Compound	Symmetry	Theory	Result	experimental value
BiMnInO6	P-31c	r2SCAN+U	Mn quadrupolar coupling magnitude 1.28 MHz; max. NQR freq. (Mn) 0.379 MHz; principal EFG component V_zz at the In site 0.098 ×10²¹ V/m²; asymmetry parameter of the electric field gradient at In 0.34; In quadrupolar coupling magnitude 1.83 MHz; max. NQR freq. (In) 0.301 MHz	-
MnGa2Se4	I-42m	r2SCAN	Curie–Weiss temperature -62 K	MnGa2Se4 (I-4): Curie-Weiss temperature -23 K (give or take 2, by magnetic susceptibility, on a powder)
Sn(SO4)2	C2/m	r2SCAN+rVV10 shifted to the HSE06 gap	n(0) 1.68; high-frequency relative permittivity 2.81; optical constant n at 589 nm 1.69; birefringence Δn at long wavelengths 0.148; birefringence at 589 nm 0.157; V-number 55	-
Pd8P	I4/mmm	r2SCAN	electronic density of states at the Fermi level N(E_F) 1.18 per eV per atom	-
Tl2NbCl6	I4/mmm	r2SCAN+rVV10	formation enthalpy -1.49 eV atom⁻¹	-
zircon-type ScVO4	I41/amd	r2SCAN	V quadrupolar coupling magnitude 4.10 MHz; max. NQR freq. (V) 0.878 MHz; principal EFG component V_zz at the O site -2.36 ×10²¹ V/m²; asymmetry parameter of the electric field gradient at O 0.69; O quadrupolar coupling magnitude 1.46 MHz; max. NQR freq. (O) 0.407 MHz	-
Fr2PdC2	P-3m1	r2SCAN shifted to the HSE06 gap	n(0) 2.24; high-frequency relative permittivity 5.03; optical constant n at 589 nm 2.58; birefringence Δn at long wavelengths 0.483; birefringence at 589 nm 0.921; lowest photon energy with direct absorption coefficient α_dir ≥ 1 μm⁻¹ 2.53 eV	-
FeBeSi	I4mm	r2SCAN shifted to the HSE06 gap	refractive index perpendicular to the c axis at 589 nm 4.57; refractive index at 589 nm for light polarized along c 4.68	-
La2NiZnGe4	Amm2	r2SCAN	volume per atom 20.3 Å³/atom	-
Sr2RhIrSn4	Amm2	r2SCAN	electronic density of states at the Fermi level N(E_F) 0.42 per eV per atom	-
stillwellite-type PrGeBO5	P31	r2SCAN	valence-band separation E_v1 − E_v2 0.45 eV	-
MnAuAl2	P4/mmm	r2SCAN	principal EFG component V_zz at the Mn site 3.46 ×10²¹ V/m²; asymmetry parameter of the electric field gradient at Mn 0.00; Mn quadrupolar coupling magnitude 27.6 MHz; max. NQR freq. (Mn) 8.28 MHz; principal EFG component V_zz at the Al site 0.28 ×10²¹ V/m²; asymmetry parameter of the electric field gradient at Al 0.00	-